With WC, we obtain for HfMn₃Ga₈ (space group P3m1) (at p = 6 GPa) a calculated band gap of 0.00 eV.
Experimentally, SiC (phase not stated) has a formation enthalpy of -65.3 kJ/mol (298 K). Calculations on 2H-SiC (space group P6₃mc) (wurtzite starting geometry) with DFT-LDA yield a formation energy from the elements of -0.27 eV per atom.
With r2SCAN+D3(BJ)-ATM, we obtain for Ge₂H₄O₂SSe (space group Pc) (at p = 4 GPa) (remark: doubtful: the result may have an error that comes from the set-up or the analysis) an effective mass of electrons of 0.86 m0.
With r²SCAN, we obtain for SrWF₆ (space group Fm3̄m) a lowest ω_opt(Γ) (< 0 if imaginary) of 27.13 cm⁻¹.
Calculations on Y₆NbSe₁₂ (space group R3̄) (ε_biax = -3% in the (0001) plane) with MACE-MPA-0 (machine-learned potential) yield a strain energy of 11.29 meV atom⁻¹ and a direction-averaged in-plane stress σ_ip (positive for tension) of -2.272 GPa.
With r²SCAN, we obtain for Y₅ScSb₆ (space group C2/m) (ε_biax = +0.75% in the (001) plane) a near-Fermi-level density of states (DOS, window half-width ≈ 0.4 eV) of 0.128 states/eV per atom, a strain energy of 1.036 meV atom⁻¹ and a direction-averaged in-plane stress σ_ip (positive for tension) of 0.769 GPa.
With N12, we obtain for Ga3AsBi2 (space group P4/mmm) a formation energy from the elements of -0.01 eV per atom.
Calculations on Ge₂N₂O (space group Imm2) (+2% equibiaxial strain in (100), other strain components zero) with MACE-MPA-0 (machine-learned potential) yield a strain energy of 5.713 meV atom⁻¹ and a direction-averaged in-plane stress σ_ip (positive for tension) of 3.063 GPa.
With PET-OMat-S (machine-learned potential), we obtain for CsSrH3 (space group Pm-3m) (+2% uniaxial strain along [001]) a strain energy of 1.166 meV atom⁻¹ and a longitudinal stress in uniaxial tension (+) or compression (−) of 0.773 GPa.
With HSE, we obtain for BaSrAu₃Pb₄As (space group Pmm2) (cell parameters taken from BaSrAu₃Al₄As) a calculated band gap of 0.00 eV.
Calculations on TiCo₆Pt₅ (space group Cmmm) with AM05 (remark: doubtful: it includes the strain energy of another functional's geometry) yield a formation energy from the elements of -0.16 eV per atom.
Calculations on K₃AsS₄ (space group I4̄3m) with GGA-PBEsol yield a harmonic average of the effective mass of holes over crystal directions of 1.437 m0, a C11 of 40.15 GPa, a C12 of 6.10 GPa and a C44 of -3.42 GPa.
With r²SCAN, we obtain for Sn₂PbCdTe₄ (space group Cmmm) an arithmetic mean of the Voigt and Reuss shear moduli of 22.66 GPa, a Hill Young's modulus E_H of 58.35 GPa, a VRH Poisson's ratio of 0.287, a longitudinal sound speed in the polycrystalline material of 3.301 km s⁻¹, a shear sound speed (polycrystalline) of 1.803 km s⁻¹ and a θ_D from elastic constants of 189.0 K.
Experimentally, C10H8N6 (P21) has a volume of 9.85 Å³/atom (296 K, diffraction). Calculations on C₁₀H₈N₆ (space group P2₁) with DFT-LDA yield a cell volume per atom of 9.6 A^3/atom.
Experiment gives unstrained Mo3Te4 (hR15, R-3) a band gap of 0 eV (a metal, no gap). With HSE, we obtain for Chevrel-phase Mo₃Te₄ (+2% [0001] uniaxial strain, lateral dimensions fixed) a calculated band gap of 0.00 eV.
With GGA-PBEsol, we obtain for LiZn₂AlO₄ (space group I4̄2m) a C13 of 109.7 GPa, a C33 of 158.3 GPa, a C44 of 77.66 GPa, a VRH Poisson's ratio of 0.329, a longitudinal sound speed in the polycrystalline material of 6.524 km s⁻¹ and a shear sound speed (polycrystalline) of 3.297 km s⁻¹.
In the lab, Ca2SiO4 (P21/c) at ambient pressure shows a volume of 14.02 Å³/atom (298 K, diffraction). With rMS-RPBEl, we obtain for K2NiF4-type Ca₂SiO₄ (at p = 16 GPa) a cell volume per atom of 10.1 A^3/atom.
With LDA (VWN), we obtain for Ge₃Cl₄Br₂ (space group P3̄m1) a harmonic average of the effective mass of holes over crystal directions of 1.167 m0.
Calculations on Re₃Cr₂ (space group P4/mmm) with PET-OMat-S (machine-learned potential) (remark: without LO-TO splitting) yield a top zone-centre optical mode of 228 cm⁻¹.
With GGA-PBEsol, we obtain for CrOF₂ (space group P4/mmm) (remark: not the ground state) a C12 of 17.89 GPa, a C13 of 33.75 GPa, a C44 of 50.87 GPa, a maximum site-projected spin moment of 1.980 Bohr magnetons, a VRH Poisson's ratio of 0.273 and a longitudinal sound speed in the polycrystalline material of 8.553 km s⁻¹.
With r²SCAN, we obtain for La4Ag2PbGa (space group R-3m) (+3.6% uniaxial strain along [11-20]) a near-Fermi-level density of states (DOS, window half-width ≈ 0.2 eV) of 0.936 states/eV per atom, a strain energy of 4.053 meV atom⁻¹ and a longitudinal stress in uniaxial tension (+) or compression (−) of 1.350 GPa.
Experiment gives unstrained CO2 (Pa-3) a volume of 14.82 Å³/atom (150 K, diffraction). With PET-MAD-S 1.6+D3(BJ) (machine-learned potential), we obtain for CO₂ (space group Pbcn) (ε_biax = -1.5% in the (100) plane) a cell volume per atom of 14.2 A^3/atom.
With MACE-MPA-0 (machine-learned potential), we obtain for Rh₄PdNi (space group Amm2) an arithmetic mean of the Voigt and Reuss shear moduli of 84.36 GPa, a Hill Young's modulus E_H of 224.8 GPa, a VRH Poisson's ratio of 0.332, a longitudinal sound speed in the polycrystalline material of 5.401 km s⁻¹, a shear sound speed (polycrystalline) of 2.708 km s⁻¹ and a θ_D from elastic constants of 376.3 K.
Calculations on CSe₂ (space group P4₂/mnm) with r2SCAN+D3(BJ) yield a cell volume per atom of 30.7 A^3/atom.
Experimentally, unstrained As2O3 (monoclinic, P21/c) has a band gap of 4.0 eV. Calculations on As2O3 (space group R3m) (-3% uniaxial strain along [1-100]) with HSE06+D3 yield a calculated smallest direct gap of 4.735 eV, a harmonic average of the effective mass of holes over crystal directions of 1.225 m0, a strain energy of 6.990 meV atom⁻¹ and a longitudinal stress in uniaxial tension (+) or compression (−) of -3.871 GPa.
Calculations on Ag2InAsS4 (space group Ama2) with AM05 (remark: doubtful: it includes the strain energy of another functional's geometry) yield a configurational energy (I4̄ ordering taken as zero) of -11.42 meV atom⁻¹.
Calculations on La₂CuAu₃Sn₄ (space group P4̄m2) (ε_biax = -1.6% in the (110) plane) with r²SCAN yield a unit cell dimension a of 4.598 Å, a cell parameter along the c axis of 11.12 Å, a crystal density of 9.941 g/cm³, a ⟨d_NN⟩ of 2.828 Å, a d_min(Sn–first shell) of 2.631 Å and a maximum first-shell Sn–neighbour separation r_max of 2.779 Å.
Calculations on SrLi₂Se₂ (space group C2/c) with GGA-PBEsol yield a crystal density of 3.589 g/cm³, a ⟨d_NN⟩ of 2.566 Å, a unit cell dimension a of 4.521 Å, a b lattice parameter of 16.21 Å, a cell parameter along the c axis of 6.576 Å and a β (conventional cell) of 94.83 degrees.
With PET-OMAD-S (machine-learned potential), we obtain for Cs₄CdZnGe₂ (space group C2/m) (ε_biax = -3% in the (001) plane) a cell volume per atom of 37.0 A^3/atom.
In experiments on unstrained C17H15NO4 (P1), the volume is 10.02 Å³/atom (293 K, diffraction). Calculations on C₁₇H₁₅NO₄ (space group P1) (ε_biax = -1% in the (001) plane) with r2SCAN+D3(BJ) yield a cell volume per atom of 9.2 A^3/atom.
Calculations on Mg₂Cd₂ZnTe₅ (space group Cm) with HSE yield a calculated smallest direct gap of 2.336 eV.
With PET-MAD-S 1.6 (machine-learned potential), we obtain for Ba₂CuP₂ (space group Cmc2₁) a bulk modulus of 44 GPa.